HSEsol gives the (100) surface of In3Ga2P5 (Imm2) (8.0 Å film) a computed direct band gap of 1.847 eV.

HISS+SOC predicts that Ba<sub>2</sub>MgB<sub>2</sub>S<sub>6</sub>(100) surface (C2/m) (d<sub>slab</sub> = 5.0 Å) has a computed direct band gap of 3.642 eV.

HSE06@PBE gives a 2D sheet of epsilon-indium monoselenide (thickness 1 layer) a computed direct band gap of 2.365 eV. In experiments on InSe (P-6m2), the optical gap is 1.9 eV (film, 2 layers, 300 K, photoluminescence).

HSE06 gives MgAs<sub>2</sub>O<sub>6</sub>(11-20) surface (P-31m) (d<sub>slab</sub> = 9.6 Å) a computed direct band gap of 4.100 eV.

PBEsol predicts that LiCaGaN<sub>2</sub>(010) surface (P2<sub>1</sub>/c) (d<sub>slab</sub> = 10.3 Å) has a computed direct band gap of 1.804 eV.

vdW-DF-cx predicts that In2HfO5 (Cmcm) has a computed direct band gap of 2.628 eV.

HSE06 gives Cd<sub>4</sub>HgSeTe<sub>4</sub>(100) surface (Imm2) (d<sub>slab</sub> = 6.8 Å) a computed direct band gap of 2.038 eV.

PBEsol predicts that SrZn<sub>2</sub>F<sub>6</sub>(11-20) surface (P-31m) (d<sub>slab</sub> = 10.6 Å) has a computed direct band gap of 4.381 eV.

sX-LDA gives a film with its surfaces parallel to the (100) planes of Ba<sub>2</sub>OHI (thickness: approx. 12 Å, indexing: ordered cell, substitution: Pb for outermost Ba) a computed direct band gap of 2.610 eV.

BLYP+D3 gives Sr<sub>2</sub>HgAsSb(110) surface (Cmc2<sub>1</sub>) (d<sub>slab</sub> = 8.8 Å) a computed direct band gap of 0.810 eV.

HSE06 gives YLuO<sub>3</sub>(0001) surface (R-3) (d<sub>slab</sub> = 5.0 Å) a computed direct band gap of 3.567 eV.

HSE06 gives K<sub>2</sub>Pd<sub>3</sub>Te<sub>4</sub>(001) surface (Fmmm) (d<sub>slab</sub> = 20.2 Å) a computed direct band gap of 1.137 eV.

PBEsol predicts that In<sub>4</sub>GaP<sub>4</sub>As(010) surface (Imm2) (d<sub>slab</sub> = 8.2 Å) has a computed direct band gap of 1.084 eV.

HSE06 predicts that a (001)-oriented surface of spodumene (LiAlSi<sub>2</sub>O<sub>6</sub>) (d<sub>slab</sub> = 7.4 Å) has a computed direct band gap of 4.877 eV.

MS-B86bl predicts that InGa<sub>2</sub>P<sub>3</sub>(100) surface (C2/m) (d<sub>slab</sub> = 17.9 Å) has a computed direct band gap of 0.937 eV.

HSEsol predicts that Cs<sub>2</sub>AuH<sub>5</sub> (I4mm) has a computed direct band gap of 2.261 eV and a reciprocal of the direction-averaged inverse hole effective mass of 1.385 m₀.

r2SCAN predicts that SrCu<sub>2</sub>Sn(11-20) surface (R-3m) (d<sub>slab</sub> = 4.4 Å) (remark: doubtful: the gap is so narrow that the bands may be crossed or inverted) has a computed direct band gap of 0.083 eV.

HISS+SOC gives CaSb<sub>2</sub>F<sub>12</sub> (P-1) a computed direct band gap of 8.723 eV.

r2SCAN gives the (010) surface of SnSeTe (Pnma) (8.1 Å film) a computed direct band gap of 0.715 eV.

HSE12 gives a film with its surfaces parallel to the (100) planes of magnesium tin nitride (~9 Å thick ({10-10} of the parent hexagonal lattice)) a computed direct band gap of 1.554 eV.

HSEsol gives SnF<sub>3</sub>(001) surface (Fm-3m) (d<sub>slab</sub> = 8.7 Å) a computed direct band gap of 5.393 eV.

PBEsol predicts that TlHgCl<sub>3</sub>(010) surface (Pnma) (d<sub>slab</sub> = 8.6 Å) has a computed direct band gap of 2.860 eV. In experiments on bulk TlHgCl3 (Pnma), the band gap is 2.74 eV (single crystal, 292 K, optical absorption edge).

r2SCAN predicts that yttrium lithium fluoride (I4<sub>1</sub>/a) has a computed direct band gap of 8.964 eV. As measured, it has a band gap of 10.0 eV (scheelite).

HSE06 predicts that francium astatide(110) surface (Pm-3m) (d<sub>slab</sub> = 6.6 Å) has a computed direct band gap of 3.464 eV.